{"formula": "W2Mo2Se3Te5", "sg": "P3m1", "case": "-3% isotropic strain within the (0001) plane", "xc": "rSCAN", "calculated band gap [eV]": 0.72}
{"formula": "Ba2Ca2AsBiS", "sg": "I4mm", "case": "fixed Ba2Ca2SbBiS cell", "xc": "rSCAN", "calculated band gap [eV]": 0.81}
{"formula": "B5AlN4P2", "sg": "R3", "xc": "PBE0", "calculated band gap [eV]": 4.01}
{"formula": "strontium chloride", "sg": "P-3m1", "measured": "SrCl2 (Fm-3m): band gap 7.5 eV", "xc": "evGW0@r²SCAN", "calculated band gap [eV]": 8.41}
{"formula": "Rb4HfSe4", "sg": "I-42m", "xc": "RS-DDH", "calculated band gap [eV]": 4.28}
{"formula": "Nb3VAu2", "sg": "Pm", "xc": "DFT-HSE06", "calculated band gap [eV]": 0.00}
{"formula": "MgMnRu2", "sg": "R-3m", "case": "biaxially strained by +3% in the (0001) plane, cell otherwise fixed", "xc": "PBEsol+DMFT", "calculated band gap [eV]": 0.00}
{"formula": "Mg3P2O8", "sg": "Cmce", "case": "-1% isotropic strain within the (001) plane", "xc": "DFT-HSE06", "calculated band gap [eV]": 7.20}
{"formula": "CsKNa2Mg4P4", "sg": "I4mm", "xc": "PBE0", "calculated band gap [eV]": 2.55}
{"formula": "AuHg2AlSe4", "sg": "I-42m", "xc": "rSCAN", "calculated band gap [eV]": 0.00}
{"formula": "TCNE", "sg": "P21/c", "case": "+0.8% isotropic strain within the (010) plane", "xc": "rev-vdW-DF2", "calculated band gap [eV]": 2.02}
{"formula": "Hf2RhCu3Al2", "sg": "P3m1", "xc": "HISS", "calculated band gap [eV]": 0.00}
{"formula": "InAl5P5Sb", "sg": "Cm", "xc": "TASK", "calculated band gap [eV]": 1.65}
{"formula": "MgMoF6", "sg": "Fm-3m", "xc": "DFT (LDA)", "calculated band gap [eV]": 0.00}
{"formula": "Sc3ZrNi2", "sg": "P4/mmm", "xc": "SOGGA11", "calculated band gap [eV]": 0.00}
{"formula": "alpha-germanium monotelluride", "case": "shear strain of +3% between the [1-100] and [11-20] directions", "measured": "unstrained GeTe (R3m): optical gap 0.8 eV (crystalline, approximate absorption edge, probably Burstein-shifted above the true gap)", "xc": "DFT-PBEsol", "remark": "doubtful: the gap is so narrow that the bands may be crossed or inverted", "calculated band gap [eV]": 0.11}
{"formula": "L12 VPd3", "case": "under uniaxial strain of +4.5% in the [001] direction", "xc": "r²SCAN+SOC", "calculated band gap [eV]": 0.00}
{"formula": "RbTaP2O8", "sg": "C2/m", "case": "under uniaxial strain of +1% in the [001] direction", "xc": "AM05", "calculated band gap [eV]": 3.45}
{"formula": "TaMo15", "sg": "Pm-3m", "case": "+1.5% isotropic strain within the (001) plane", "xc": "HSE12", "calculated band gap [eV]": 0.00}
{"formula": "MnCoNiAu6", "sg": "Cm", "xc": "DFT-r2SCAN", "calculated band gap [eV]": 0.00}
{"formula": "Sr2Nb2O7", "sg": "C2/m", "measured": "Sr2Nb2O7 (phase not stated): band gap 3.9 eV (indirect, with tail to 3.4 eV, photoelectrolysis quantum efficiency)", "xc": "DFT-PBEsol", "calculated band gap [eV]": 4.00}
{"formula": "C30H20OS", "sg": "P-1", "xc": "HISS+SOC", "calculated band gap [eV]": 1.98}
{"formula": "Sn6SSeTe4", "sg": "Cm", "case": "fixed Zn6SSeTe4 cell", "xc": "DFT-HSE06", "calculated band gap [eV]": 0.00}
{"formula": "SnBr2", "sg": "Pnma", "measured": "band gap 3.5 eV (single crystal, 300 K, optical absorption)", "xc": "rSCAN", "calculated band gap [eV]": 2.72}